Computed values

Within r²SCAN+D3(BJ)-ATM, MgAl$_2$Se$_4$ (space group I$\bar{4}$2m) is found to have a ΔE$_f$ of -1.14 eV per atom.
Within Stillinger-Weber (force field), Zn$_2$SeTe (space group P3m1) (remark: without LO-TO splitting) is found to have a highest phonon wavenumber at q = 0 (without LO–TO splitting) of 321 cm^-1.
Within DSH, BaMgTe2 (space group Cm) is found to have a calculated bandgap energy of 2.41 eV.
NaK$_3$TiS$_4$ (space group P$\bar{4}$3m) (on the lattice of NaAg3TiS4) was studied in r2SCAN, where its lowest zone-center optical phonon frequency (negative if imaginary) equals -160.5 cm^-1, its mean electronic dielectric constant ε$_∞$ equals 3.919, its long-wavelength index of refraction (isotropic average) equals 1.980 and its signed birefringence (n$_ε$ − n$_ω$) equals 0.000.
Sc$_2$TeS (space group R3m) (+1% biaxial strain in the (11-20) plane) was studied in r2SCAN, where its length of lattice vector c equals 20.37 Å, its crystal density equals 4.841 g cm⁻³, its mean distance to the closest neighbouring atom equals 2.682 Å, its shortest center-to-vertex distance in the S coordination polyhedron equals 2.571 Å, its distance from S to its farthest first-shell neighbor equals 2.649 Å and its ε$_⊥$ (normal to the (11$\bar{2}$0) plane) equals -0.620 %.
K$_2$AgRhH$_6$ (space group P$\bar{3}$m1) was studied in r2SCAN, where its ΔE$_f$ equals -0.30 eV per atom.
Within r2SCAN, BaZn$_2$AlGe (space group Fmm2) is found to have a density of states within about 0.4 eV of the Fermi energy of 0.304 states/eV per atom.
Within PET-OMat-S (machine-learned potential), TaRhGe (space group F$\bar{4}$3m) is found to have a ΔE$_f$ of -0.52 eV per atom.
Within r2SCAN, InSeF (space group P6$_3$mc) (remark: without LO-TO splitting) is found to have a highest phonon wavenumber at q = 0 (without LO–TO splitting) of 275 cm^-1.
Within r²SCAN+SOC, Fr$_2$SnCl$_4$ (space group I4/mmm) is found to have an atomic volume of 39.2 Å^3/atom.
Within rVV10, SnGe3Se3Te (space group Pm) is found to have a ΔE$_f$ of -0.23 eV per atom.
MgZn2O3 (space group I-4m2) (+1% biaxial strain in the (001) plane) was studied in PBEsol on HSE06 bands+SOC, where its directionally averaged electron mobility at 300 K equals 246.4 cm²/(V s), its μ$_n$ (∥ strain plane, avg., 300 K) equals 248.6 cm²/(V s) and its μ$_e$ at 300 K (⊥ strained plane) equals 242.0 cm²/(V s).
Within MS0, Cs$_2$Se (space group Fm$\bar{3}$m) is found to have a ΔE$_f$ of -1.20 eV per atom.
Within PET-MAD-S 1.6 (machine-learned potential), HgZn$_4$STe$_4$ (space group R3m) is found to have an atomic volume of 27.9 Å^3/atom.
As measured, LiZnGe (P-6m2) has a volume of 16.49 Å³/atom (diffraction). Within HSE06, LiZnGe (space group F-43m) is found to have an atomic volume of 16.6 Å^3/atom.
TaAu$_2$Al (space group P6$_3$/mmc) was studied in r²SCAN+SOC, where its ΔE$_f$ equals -0.05 eV per atom.
Within HSE06, Nb$_3$Cr (space group Immm) is found to have an atomic volume of 16.2 Å^3/atom.
Within HSE06, CuTi$_2$As$_3$ (space group P$\bar{4}$m2) (on the lattice of CuHf2As3) is found to have a density of states within about 0.2 eV of the Fermi energy of 0.319 states/eV per atom.
VCoSi (space group F-43m) was studied in EV93, where its signed birefringence (n$_ε$ − n$_ω$) equals 0.000.
Within HSE06, LaMnSbO$_6$ (space group P312) (remark: without LO-TO splitting) is found to have a highest phonon wavenumber at q = 0 (without LO–TO splitting) of 707 cm^-1.
RbYRuH$_6$ (space group F$\bar{4}$3m) was studied in N12 (remark: doubtful: the cell is unstable against strain in DFT), where its elastic stiffness c11 equals 107.4 GPa, its elastic stiffness c12 equals 32.60 GPa and its elastic stiffness c44 equals -33.27 GPa.
Within PBEsol, B$_5$P$_3$Sb$_2$ (space group R3m) (+2% biaxial strain in the (0001) plane) (remark: doubtful: the gap is so narrow that the bands may be crossed or inverted) is found to have a calculated direct band gap of 0.891 eV.
HgCdSn$_2$Se$_4$ (space group C2/m) was studied in r²SCAN+rVV10, where its ΔE$_f$ equals -0.42 eV per atom.
Within vdW-DF2, LiI (space group P$\bar{3}$m1) (+0.5% uniaxial strain along [1-100]) is found to have an energy relative to the unstrained structure of 0.031 meV/atom and a uniaxial tensile stress (negative in compression) of 0.072 GPa.